hexagonal La₂CSe (space group #194) / DFT-HSE06 / theoretical band gap: 0.54 eV
Ca2Pd3Cu (space group R-3m), on the lattice of Ca2Pd3Ag / DFT-PBEsol / density of states within about 0.2 eV of the Fermi level: 0.446 states/eV per atom / Drude plasma energy (mean over directions): 4.239 eV / Drude plasma energy (in the basal plane): 4.087 eV / Drude plasma energy (along c): 4.528 eV / resistivity times mean free path, ρλ (mean over directions): 15.59 10⁻¹⁶ Ω m² / resistivity times mean free path, ρλ (in the basal plane): 16.31 10⁻¹⁶ Ω m²
tetragonal ZrSnSe₄ (space group #82), in the unit cell of SnGeSe₄ / DD-r2SCANH / theoretical smallest direct gap: 2.511 eV
Cs2RbAsF6 (space group Fm-3m), -0.8% uniaxial strain along [110] / DFT-HSE06 / volume: 21.5 Å³/atom
Lu3ScS4F4 (space group I4mm) / DFT-r2SCAN (remark: doubtful) / hole mass (harmonic mean over directions): 0.506 m_e
anti-CdI2-type dititanium oxide, +2% strain applied along the [11̄00] axis / GFN1-xTB (tight binding) / volume: 12.6 Å³/atom
cubic Ca₈N₄Se (space group #216) / PET-OMat-S (machine-learned potential) / volume: 23.3 Å³/atom
ZnHgTeSe (space group Cm) / DFT-HSE06 / theoretical band gap: 0.66 eV
tetragonal Cu₃AsTe₄ (space group #121), +1% strain applied along the [100] axis / DFT-PBEsol / volume: 25.9 Å³/atom
rhombohedral calcium thioaluminate (CaAl₂S₄) (space group #166), +1.5% shear, axes [11̄00] and [0001] / rVV10 / theoretical band gap: 1.43 eV [measured: unstrained CaAl2S4 (Fddd): band gap = 4.83 eV (single crystal, 13 K, optical absorption)]
L10 MnNi (space group P4/mmm) / DFT-PBEsol (remark: doubtful: it relaxed to a cell whose proportions differ from the given one's by over 8%) / volume: 11.0 Å³/atom [measured: volume = 11.89 Å³/atom (diffraction)]
tetragonal PbZnAg₂S₄ (space group #82) / GAM / volume: 25.7 Å³/atom
cubic ZnNb₃ (space group #223) / PET-OMat-S (machine-learned potential) / longitudinal speed of sound in a polycrystal: 4.660 km/s / transverse speed of sound in a polycrystal: 1.766 km/s / elastic Debye temperature: 230.2 K
tetragonal La₂CaGeN (space group #123) / DFT-HSE06 / theoretical band gap: 0.00 eV
ZnLaAg2 (space group R-3m) / DFT-PBEsol / lowest optical phonon at the zone centre (negative if imaginary): 33.14 cm⁻¹
tetragonal Mo₃ZrC₄ (space group #139), in the unit cell of ZrTa₃C₄ / GAM / density of states within about 0.2 eV of the Fermi level: 0.611 states/eV per atom